With an optimally tuned hybrid, we obtain for two-layer pseudowollastonite (CaSiO3) a calculated energy band gap of 8.41 eV.

Calculations on rhombohedral Ag2Ta4O11 (R-3c, No. 167) with DD-r²SCANH with spin-orbit coupling yield a calculated energy band gap of 4.56 eV. When it is measured, the band gap is 3.9 eV (powder).

With DFT-HSE06, we obtain for orthorhombic Mg3CdS4 (Pmn21, No. 31) a calculated energy band gap of 3.85 eV.

With DFT-HSE06, we obtain for orthorhombic La3IrO7 (Cmcm, No. 63) a calculated energy band gap of 1.38 eV.

With DFT-HSE06, we obtain for tetragonal MgHgZn2S4 (I-4, No. 82) a calculated energy band gap of 2.60 eV.

With DD-r²SCANH with spin-orbit coupling, we obtain for monoclinic CaGe4O9 (C2, No. 5) a calculated energy band gap of 6.86 eV.

Calculations on chlormanganokalite (K4MnCl6) with DFT-r2SCAN yield a calculated energy band gap of 3.76 eV.

Calculations on orthorhombic SiS2 (Ibam) with DFT-HSE06 yield a calculated energy band gap of 3.84 eV.

With r²SCAN+rVV10, we obtain for rhombohedral In2KrSe2 (R-3m, No. 166) (non-spin-polarized) a calculated energy band gap of 1.74 eV.

With DFT-HSE06, we obtain for monoclinic PbGeSe2 (Pm, No. 6) a calculated energy band gap of 0.55 eV.

Calculations on hibonite (CaAl12O19) with DD-r²SCANH yield a calculated energy band gap of 8.36 eV.

Calculations on cubic PtIn6Ge2O9 (Fm-3m, No. 225) with DD-r²SCANH with spin-orbit coupling yield a calculated energy band gap of 2.97 eV.

With DFT-HSE06, we obtain for orthorhombic MgSn2O5 (Cmcm, No. 63) a calculated energy band gap of 3.60 eV.

With DFT-HSE06, we obtain for rhombohedral ZnGaPS (R3m, No. 160) a calculated energy band gap of 2.76 eV.

Calculations on orthorhombic BaCa2(CO3)2F2 (Cmcm, No. 63) with G0W0 with spin-orbit coupling yield a calculated energy band gap of 8.81 eV.

Calculations on Cd2SnSiP4 (I-4) with DFT-r2SCAN yield a calculated energy band gap of 1.58 eV.

Calculations on tetragonal CaRhGe (P4/nmm, No. 129) with DFT-r2SCAN yield a calculated energy band gap of 0.00 eV.

With DFT-HSE06, we obtain for Ca3Nb4O12F2 (R-3m) a calculated energy band gap of 4.27 eV.

Calculations on trigonal NiAuBi2 (P-3m1, No. 164) with DFT (LDA) yield a calculated energy band gap of 0.00 eV.

With DFT-HSE06, we obtain for orthorhombic GdRhTe (Pnma, No. 62) a calculated energy band gap of 0.00 eV.

With HSE06 with spin-orbit coupling, we obtain for B20 RuSi a calculated energy band gap of 0.65 eV. Measurements on RuSi (P213) find a band gap of 0.31 eV (activated resistivity).

With DFT-HSE06, we obtain for CsSO2F (Pnma) a calculated energy band gap of 6.48 eV.

With DFT-r2SCAN, we obtain for orthorhombic RePt2 (Immm, No. 71) a calculated energy band gap of 0.00 eV.

Calculations on tetragonal AgMg2GaS4 (I-42m, No. 121) with r²SCANh yield a calculated energy band gap of 3.30 eV.

Calculations on delafossite LuAgO2 (R-3m, No. 166) with DFT-HSE06 yield a calculated energy band gap of 3.50 eV.

With DFT-HSE06, we obtain for Ca2LaRuO6 (Pc) a calculated energy band gap of 2.68 eV.

Calculations on Au2(SeO3)2(SeO4) (Cmc21) with DFT-HSE06 yield a calculated energy band gap of 2.67 eV.

With TASK, we obtain for tetragonal SiSe2 (P42/nmc, No. 137) a calculated energy band gap of 1.96 eV. Experiment gives SiSe2 (phase not stated) a band gap of 2.4 eV.

Calculations on SrSiO3 (P-1) with PBE0 yield a calculated energy band gap of 6.93 eV.

Calculations on Pb2SnO4 (P42/mbc) with DFT-HSE06 yield a calculated energy band gap of 3.26 eV.

Calculations on Ag3Pb2Cl7 (Cm) with r²SCAN+rVV10 yield a calculated energy band gap of 2.79 eV.

Calculations on hexagonal Ga2BP3O12 (P63/m, No. 176) with r²SCANh yield a calculated energy band gap of 6.91 eV.